MACE-MPA-0 (machine-learned potential) gives trigonal AlZn2 in No. 164 a mean atomic volume of 15.7 A^3/atom.

HSE gives hexagonal OTi in No. 187 a mean atomic volume of 9.5 A^3/atom. Experimentally, OTi (Fm-3m) has a volume of 9.11 Å³/atom (diffraction).